Simulation summary

CsCl-type MgPd [Pm-3m]
functional: EAM (force field)
remark: without LO-TO splitting
highest-frequency Γ mode without LO–TO splitting: 279 cm⁻¹

O3SrTi [P4mm]
functional: r2SCAN
remark: without LO-TO splitting
highest-frequency Γ mode without LO–TO splitting: 540 cm⁻¹
observed: O3SrTi (cubic perovskite, Pm-3m): highest zone-centre phonon 546 cm⁻¹ (earlier experimental reports)

defect chalcopyrite ZnGa2Se4 [I-4]
functional: PBEsol
remark: without LO-TO splitting
highest-frequency Γ mode without LO–TO splitting: 254 cm⁻¹
observed: highest zone-centre phonon 259 cm⁻¹ (room-temperature Raman)

h-NSc
functional: PET-OMAD-S+D3(BJ) (machine-learned potential)
remark: without LO-TO splitting
highest-frequency Γ mode without LO–TO splitting: 527 cm⁻¹
observed: NSc (Fm-3m): highest zone-centre phonon 340.7 cm⁻¹ (film, spectroscopic ellipsometry)

CGePb2 [Pmn2_1]
functional: PET-MAD-S 1.6 (machine-learned potential)
remark: without LO-TO splitting
highest-frequency Γ mode without LO–TO splitting: 459 cm⁻¹

LuO3Y [P3m1]
functional: SevenNet-0 (machine-learned potential)
remark: without LO-TO splitting
highest-frequency Γ mode without LO–TO splitting: 510 cm⁻¹

fluorite-type NiSi2
functional: GFN1-xTB (tight binding)
remark: without LO-TO splitting
highest-frequency Γ mode without LO–TO splitting: 185 cm⁻¹

AuInSeTe [P3m1]
functional: PBE
remark: without LO-TO splitting
highest-frequency Γ mode without LO–TO splitting: 207 cm⁻¹

CInNbSc [P-6m2]
functional: PET-OMat-S (machine-learned potential)
remark: without LO-TO splitting
highest-frequency Γ mode without LO–TO splitting: 563 cm⁻¹

SiGe [P-3m1]
functional: LDA
remark: without LO-TO splitting
highest-frequency Γ mode without LO–TO splitting: 484 cm⁻¹
observed: Si0.5Ge0.5 (diamond-type random alloy, Fd-3m): highest zone-centre phonon 490 cm⁻¹ (film, 300 K, Raman scattering)

zincblende HgSe, (001)-plane biaxial strain: +4.5%
functional: PBE+D3
remark: without LO-TO splitting
highest-frequency Γ mode without LO–TO splitting: 126 cm⁻¹
observed: unstrained HgSe (F-43m): highest zone-centre phonon 133 cm⁻¹ (90 K, Raman scattering)

ordered In0.5Ga0.5S [R3m], lattice parameters set to InGaSe2 values
functional: LDA
remark: without LO-TO splitting
highest-frequency Γ mode without LO–TO splitting: 299 cm⁻¹

ordered CdGe0.5Si0.5O3 [R3], +0.8% strain applied along the [0001] axis
functional: PBEsol
remark: without LO-TO splitting
highest-frequency Γ mode without LO–TO splitting: 712 cm⁻¹

Au2Hf [I4/mmm]
functional: revPBE
remark: without LO-TO splitting
highest-frequency Γ mode without LO–TO splitting: 141 cm⁻¹

diamond cubic Sn
functional: SevenNet-0 (machine-learned potential)
remark: without LO-TO splitting
highest-frequency Γ mode without LO–TO splitting: 155 cm⁻¹
observed: Sn (diamond cubic (alpha-Sn), Fd-3m): highest zone-centre phonon 198 cm⁻¹ (film, 300 K, Raman spectroscopy)

ordered CuTe0.5Se0.5 [P-6m2]
functional: MACE-MPA-0 (machine-learned potential)
remark: doubtful: it relaxed to a cell whose proportions differ from the given one's by over 8%; without LO-TO splitting
highest-frequency Γ mode without LO–TO splitting: 137 cm⁻¹